Calculated properties

tetragonal Ga2AlGe3As3O18 in P4_2nm, #102 was studied in r²SCAN+rVV10, where its mean atomic volume equals 9.2 Å³ per atom. monoclinic YNb4C5 in C2/m, #12 was studied in r²SCAN, where its mean atomic volume equals 12.0 Å³ per atom. tetragonal CdAlBS4 in I-4, #82 was studied in r²SCAN+rVV10, where its mean atomic volume equals 19.1 Å³ per atom. monoclinic Tl3CdICl4 in C2/m, #12 was studied in r²SCAN+rVV10, where its mean atomic volume equals 31.2 Å³ per atom. Within r²SCAN, triclinic LiMgZnBeScSe5 in P1, #1 is found to have a mean atomic volume of 20.5 Å³ per atom. AgZn3ScO5 in R3m was studied in r²SCAN, where its mean atomic volume equals 12.6 Å³ per atom. Within r²SCAN, YFeNiSi2 in I-4m2 is found to have a mean atomic volume of 15.1 Å³ per atom. Within r²SCAN, monoclinic Al5P3Te3 in Cc, #9 is found to have a mean atomic volume of 25.1 Å³ per atom. Within r²SCAN, monoclinic Fe3Ga2 in C2/m, #12 is found to have a mean atomic volume of 12.7 Å³ per atom. rhombohedral C60 polymer (carbon) was studied in r²SCAN+rVV10, where its mean atomic volume equals 9.9 Å³ per atom. Experiment gives it a volume of 9.95 Å³/atom (diffraction). cubic K2HgTe in Fm-3m, #225 was studied in r²SCAN+rVV10, where its mean atomic volume equals 34.4 Å³ per atom. Within r²SCAN, monoclinic BaTi9C6O6 in C2/m, #12 is found to have a mean atomic volume of 12.2 Å³ per atom. Within r²SCAN, tetragonal lutetium orthoniobate in I4_1/amd, #141 is found to have a mean atomic volume of 14.0 Å³ per atom. orthorhombic BaHg3ZnTe5 in P2_12_12_1, #19 was studied in r²SCAN+rVV10, where its mean atomic volume equals 33.5 Å³ per atom. Within r²SCAN, rhombohedral Bi6MoO12 in R-3, #148 is found to have a mean atomic volume of 15.4 Å³ per atom. orthorhombic Cd4Al6O13 in Iba2, #45 was studied in r²SCAN, where its mean atomic volume equals 10.6 Å³ per atom. Within r²SCAN+rVV10, Be2ZrTiTe2 in Amm2 is found to have a mean atomic volume of 19.5 Å³ per atom. Within r²SCAN, monoclinic CuNi14CoTh16N32 in Cm, #8 is found to have a mean atomic volume of 12.8 Å³ per atom. Within HSE, rhombohedral dilead trioxide in R-3, #148 is found to have a mean atomic volume of 19.7 Å³ per atom. Experiment gives Pb2O3 (P21/c) a volume of 15.28 Å³/atom (diffraction). Within r²SCAN, tetragonal Pt2Be in P4/mmm, #123 is found to have a mean atomic volume of 12.7 Å³ per atom. Within r²SCAN, monoclinic SrCaB10C4N4H6 in Cm, #8 is found to have a mean atomic volume of 9.2 Å³ per atom. Within r²SCAN, cubic AlZr6N8 in Fm-3m, #225 is found to have a mean atomic volume of 12.2 Å³ per atom. Within r²SCAN, triclinic Na3GaO2(O2) in P-1, #2 is found to have a mean atomic volume of 13.6 Å³ per atom. Within r²SCAN+rVV10, orthorhombic Na3LiP2O7 in C222_1, #20 is found to have a mean atomic volume of 11.5 Å³ per atom.